Simulation summary

When VBa2N3 (#64) is calculated with r2SCAN meta-GGA, the upper limit of the phonon spectrum is 913 cm⁻¹, the mean phonon frequency is 311 cm⁻¹, the Debye temperature from the mean lattice vibrational frequency is 596 K, the largest phonon DOS gap is 160 cm⁻¹, the ZPE is 57.8 meV/atom and the constant-volume specific heat capacity at 298 K is 0.326 J g⁻¹ K⁻¹.
When Sr3As2 (strontium arsenide) (#62) is calculated with r²SCAN+rVV10, the upper limit of the phonon spectrum is 202 cm⁻¹, the highest zone-center longitudinal optical phonon frequency is 202 cm⁻¹, the mean phonon frequency is 115 cm⁻¹, the Debye temperature from the mean lattice vibrational frequency is 220 K, the largest phonon DOS gap is 0 cm⁻¹ and the ZPE is 21.3 meV/atom.
We ran r2SCAN meta-GGA on CaCs2F4 (#139) and found that its upper limit of the phonon spectrum is 446 cm⁻¹, its highest zone-center longitudinal optical phonon frequency is 443 cm⁻¹, its mean phonon frequency is 167 cm⁻¹, its Debye temperature from the mean lattice vibrational frequency is 321 K, its largest phonon DOS gap is 0 cm⁻¹ and its ZPE is 31.1 meV/atom.
We ran r2SCAN meta-GGA on beta-brass (ZnCu) and found that its upper limit of the phonon spectrum is 234 cm⁻¹, its mean phonon frequency is 149 cm⁻¹, its Debye temperature from the mean lattice vibrational frequency is 285 K, its largest phonon DOS gap is 0 cm⁻¹, its ZPE is 27.6 meV/atom and its constant-volume specific heat capacity at 298 K is 0.369 J g⁻¹ K⁻¹. In the lab, it shows a Debye temperature of 291 K (calorimetric, specific heat below 4.2 K).
When orthorhombic lithium copper vanadate is calculated with r2SCAN meta-GGA, the upper limit of the phonon spectrum is 947 cm⁻¹, the highest zone-center longitudinal optical phonon frequency is 946 cm⁻¹, the mean phonon frequency is 381 cm⁻¹, the Debye temperature from the mean lattice vibrational frequency is 731 K, the largest phonon DOS gap is 66 cm⁻¹ and the ZPE is 70.8 meV/atom.
We ran r²SCAN+rVV10 on SrZnSb (C2/m) and found that its upper limit of the phonon spectrum is 192 cm⁻¹, its mean phonon frequency is 112 cm⁻¹, its Debye temperature from the mean lattice vibrational frequency is 216 K, its largest phonon DOS gap is 7 cm⁻¹, its ZPE is 20.9 meV/atom and its constant-volume specific heat capacity at 298 K is 0.265 J g⁻¹ K⁻¹.
When BiGa2AlB4O12 (#5) is calculated with r2SCAN meta-GGA, the upper limit of the phonon spectrum is 1441 cm⁻¹, the highest zone-center longitudinal optical phonon frequency is 1441 cm⁻¹, the mean phonon frequency is 544 cm⁻¹, the Debye temperature from the mean lattice vibrational frequency is 1044 K, the largest phonon DOS gap is 180 cm⁻¹ and the ZPE is 101.2 meV/atom.
When ZnTi2N MAX phase is calculated with r2SCAN meta-GGA, the upper limit of the phonon spectrum is 624 cm⁻¹, the mean phonon frequency is 306 cm⁻¹, the Debye temperature from the mean lattice vibrational frequency is 587 K, the largest phonon DOS gap is 162 cm⁻¹, the ZPE is 56.9 meV/atom and the constant-volume specific heat capacity at 298 K is 0.463 J g⁻¹ K⁻¹.
We ran r²SCAN+rVV10 on CuInZrTeSe2 (Cmcm) (remark: has imaginary modes; may be too low, without LO-TO splitting) and found that its upper limit of the phonon spectrum is 234 cm⁻¹.
When GdLiO2 (#62) is calculated with r2SCAN meta-GGA, the upper limit of the phonon spectrum is 684 cm⁻¹, the highest zone-center longitudinal optical phonon frequency is 683 cm⁻¹, the mean phonon frequency is 324 cm⁻¹, the Debye temperature from the mean lattice vibrational frequency is 622 K, the largest phonon DOS gap is 0 cm⁻¹ and the ZPE is 60.3 meV/atom.
We ran r2SCAN meta-GGA on BiAlRuO6 (P42nm) and found that its upper limit of the phonon spectrum is 752 cm⁻¹, its mean phonon frequency is 391 cm⁻¹, its Debye temperature from the mean lattice vibrational frequency is 750 K, its largest phonon DOS gap is 29 cm⁻¹, its ZPE is 72.7 meV/atom and its constant-volume specific heat capacity at 298 K is 0.380 J g⁻¹ K⁻¹.
We ran r²SCAN+rVV10 on LaAgMgTe3 (P21/m) and found that its upper limit of the phonon spectrum is 229 cm⁻¹, its highest zone-center longitudinal optical phonon frequency is 228 cm⁻¹, its mean phonon frequency is 108 cm⁻¹, its Debye temperature from the mean lattice vibrational frequency is 208 K, its largest phonon DOS gap is 0 cm⁻¹ and its ZPE is 20.1 meV/atom.
We ran r2SCAN meta-GGA on Na2BeF4 (sodium tetrafluoroberyllate) (#14) and found that its upper limit of the phonon spectrum is 946 cm⁻¹, its highest zone-center longitudinal optical phonon frequency is 946 cm⁻¹, its mean phonon frequency is 328 cm⁻¹, its Debye temperature from the mean lattice vibrational frequency is 629 K, its largest phonon DOS gap is 203 cm⁻¹ and its ZPE is 61.0 meV/atom.
We ran r2SCAN meta-GGA on BaVO6As (#14) and found that its upper limit of the phonon spectrum is 1000 cm⁻¹, its highest zone-center longitudinal optical phonon frequency is 993 cm⁻¹, its mean phonon frequency is 387 cm⁻¹, its Debye temperature from the mean lattice vibrational frequency is 742 K, its largest phonon DOS gap is 189 cm⁻¹ and its ZPE is 72.0 meV/atom.
When ZnBaTe2O7 (#40) is calculated with r2SCAN meta-GGA, the upper limit of the phonon spectrum is 797 cm⁻¹, the highest zone-center longitudinal optical phonon frequency is 797 cm⁻¹, the mean phonon frequency is 340 cm⁻¹, the Debye temperature from the mean lattice vibrational frequency is 652 K, the largest phonon DOS gap is 0 cm⁻¹ and the ZPE is 63.2 meV/atom.
When La3Si2O8F (#15) is calculated with r2SCAN meta-GGA, the upper limit of the phonon spectrum is 1019 cm⁻¹, the highest zone-center longitudinal optical phonon frequency is 1019 cm⁻¹, the mean phonon frequency is 391 cm⁻¹, the Debye temperature from the mean lattice vibrational frequency is 750 K, the largest phonon DOS gap is 244 cm⁻¹ and the ZPE is 72.7 meV/atom.
We ran r²SCAN+rVV10 on γ-indium monoselenide and found that its upper limit of the phonon spectrum is 228 cm⁻¹, its mean phonon frequency is 131 cm⁻¹, its Debye temperature from the mean lattice vibrational frequency is 250 K, its largest phonon DOS gap is 40 cm⁻¹, its ZPE is 24.3 meV/atom and its constant-volume specific heat capacity at 298 K is 0.247 J g⁻¹ K⁻¹. As measured, InSe (hexagonal) has a Debye temperature of 190 K.
When monoclinic lithium metatitanate is calculated with r2SCAN meta-GGA, the upper limit of the phonon spectrum is 772 cm⁻¹, the highest zone-center longitudinal optical phonon frequency is 772 cm⁻¹, the mean phonon frequency is 387 cm⁻¹, the Debye temperature from the mean lattice vibrational frequency is 742 K, the largest phonon DOS gap is 0 cm⁻¹ and the ZPE is 72.0 meV/atom.
When CdAg2SiSe4 (#121) is calculated with r²SCAN+rVV10, the upper limit of the phonon spectrum is 427 cm⁻¹, the highest zone-center longitudinal optical phonon frequency is 427 cm⁻¹, the mean phonon frequency is 150 cm⁻¹, the Debye temperature from the mean lattice vibrational frequency is 287 K, the largest phonon DOS gap is 158 cm⁻¹ and the ZPE is 27.8 meV/atom.
We ran r2SCAN meta-GGA on IrMg3O6 (#148) and found that its upper limit of the phonon spectrum is 781 cm⁻¹, its mean phonon frequency is 382 cm⁻¹, its Debye temperature from the mean lattice vibrational frequency is 732 K, its largest phonon DOS gap is 98 cm⁻¹, its ZPE is 71.0 meV/atom and its constant-volume specific heat capacity at 298 K is 0.516 J g⁻¹ K⁻¹.
When Sr5N2Se2 (C2/m) is calculated with r²SCAN+rVV10, the upper limit of the phonon spectrum is 431 cm⁻¹, the highest zone-center longitudinal optical phonon frequency is 424 cm⁻¹, the mean phonon frequency is 165 cm⁻¹, the Debye temperature from the mean lattice vibrational frequency is 316 K, the largest phonon DOS gap is 32 cm⁻¹ and the ZPE is 30.6 meV/atom.
We ran r²SCAN+U on HfMnSr2O6 (#87) and found that its upper limit of the phonon spectrum is 829 cm⁻¹, its mean phonon frequency is 326 cm⁻¹, its Debye temperature from the mean lattice vibrational frequency is 625 K, its largest phonon DOS gap is 105 cm⁻¹, its ZPE is 60.6 meV/atom and its constant-volume specific heat capacity at 298 K is 0.392 J g⁻¹ K⁻¹.
When CaFeTeO6 (P-31c) is calculated with r²SCAN+U (remark: Force constants that were fitted to randomly displaced supercells do give a clearly imaginary mode, which these waves may have missed), the upper limit of the phonon spectrum is 735 cm⁻¹, the highest zone-center longitudinal optical phonon frequency is 735 cm⁻¹, the mean phonon frequency is 380 cm⁻¹, the Debye temperature from the mean lattice vibrational frequency is 728 K, the largest phonon DOS gap is 24 cm⁻¹ and the ZPE is 70.6 meV/atom.
We ran r²SCAN+rVV10 on B3 magnesium telluride and found that its upper limit of the phonon spectrum is 292 cm⁻¹, its highest zone-center longitudinal optical phonon frequency is 292 cm⁻¹, its mean phonon frequency is 160 cm⁻¹, its Debye temperature from the mean lattice vibrational frequency is 307 K, its largest phonon DOS gap is 109 cm⁻¹ and its ZPE is 29.8 meV/atom. When MgTe (phase not stated) is measured, the zone-centre LO phonon is 292 cm⁻¹ (300 K, Raman spectroscopy).
When RhFeSr2O6 (#148) is calculated with r²SCAN+U (remark: may be too low, without LO-TO splitting), the upper limit of the phonon spectrum is 739 cm⁻¹.
When Cd3AsI2Br (#6) is calculated with r²SCAN+rVV10, the upper limit of the phonon spectrum is 257 cm⁻¹, the highest zone-center longitudinal optical phonon frequency is 257 cm⁻¹, the mean phonon frequency is 98 cm⁻¹, the Debye temperature from the mean lattice vibrational frequency is 188 K, the largest phonon DOS gap is 37 cm⁻¹ and the ZPE is 18.2 meV/atom.
When MnLaBaTe4 (#11) is calculated with r²SCAN+rVV10 (remark: has imaginary modes; may be too low, without LO-TO splitting), the upper limit of the phonon spectrum is 236 cm⁻¹.
We ran r²SCAN+rVV10 on MnNiS4 (#12) (remark: may be too low, without LO-TO splitting) and found that its upper limit of the phonon spectrum is 383 cm⁻¹.
We ran r²SCAN+rVV10 on PrRbSe2 (#166) and found that its upper limit of the phonon spectrum is 198 cm⁻¹, its highest zone-center longitudinal optical phonon frequency is 198 cm⁻¹, its mean phonon frequency is 109 cm⁻¹, its Debye temperature from the mean lattice vibrational frequency is 209 K, its largest phonon DOS gap is 0 cm⁻¹ and its ZPE is 20.3 meV/atom.
When V2Mg2CuO8 (#14) is calculated with r2SCAN meta-GGA, the upper limit of the phonon spectrum is 963 cm⁻¹, the highest zone-center longitudinal optical phonon frequency is 963 cm⁻¹, the mean phonon frequency is 404 cm⁻¹, the Debye temperature from the mean lattice vibrational frequency is 776 K, the largest phonon DOS gap is 113 cm⁻¹ and the ZPE is 75.2 meV/atom.
We ran r2SCAN meta-GGA on Nb2SrKO6F (#71) and found that its upper limit of the phonon spectrum is 949 cm⁻¹, its mean phonon frequency is 321 cm⁻¹, its Debye temperature from the mean lattice vibrational frequency is 616 K, its largest phonon DOS gap is 65 cm⁻¹, its ZPE is 59.7 meV/atom and its constant-volume specific heat capacity at 298 K is 0.513 J g⁻¹ K⁻¹.
When V2MnSe2S2 (#12) is calculated with r2SCAN meta-GGA (remark: may be too low, without LO-TO splitting), the upper limit of the phonon spectrum is 330 cm⁻¹.